crystal; symmetry; system; functional; volume [Å³ per atom]; observed
AlB7N8; P-6m2; -; PET-OMAD-S+D3(BJ) (machine-learned potential); 9.9; -
Mg2Ti3O8 (magnesium titanium oxide); P6_3mc; +0.75% uniaxial deformation along [0001]; rigid-ion Morse (force field); 11.3; -
Al2In4P3Sb3; Cm; biaxially strained by +3% in the (001) plane; GGA-PBEsol; 29.0; -
ordered In0.5Ga0.5N; P3m1; P3m1 atomic arrangement with 12% mixed pairs; GFN1-xTB (tight binding); 14.9; -
Mg-Au-Cu compound Mg2AuCu3; R-3m; biaxially strained by +0.75% in the (0001) plane; EAM (force field); 16.2; -
Li4CaMgSi2 (lithium calcium magnesium silicide); R3m; biaxially strained by -2% in the (0001) plane; GGA-PBEsol; 18.1; -
ordered Mg2Zr0.5Ti0.5O4; C2/m; -; rigid-ion Morse (force field); 11.5; -
CaGaN (calcium gallium nitride); P4/nmm; biaxially strained by -0.8% in the (001) plane; LDA; 14.9; unstrained CaGaN (P4/nmm): volume 16.05 Å³/atom (diffraction)
In2SbBi; R3m; biaxially strained by -0.8% in the (0001) plane; PBE+D3(BJ); 36.6; -
AlGa2P2As; Imm2; -; PET-OMat-S (machine-learned potential); 21.7; -
Co-Pt compound CoPt; Pm-3m; -; r²SCAN+rVV10; 13.7; CoPt (P4/mmm): volume 13.34 Å³/atom (diffraction)
Mn3IrN; Pm-3m; +0.5% biaxial strain in the (001) plane; SevenNet-0 (machine-learned potential); 11.9; unstrained Mn3IrN (Pm-3m): volume 11.98 Å³/atom (diffraction)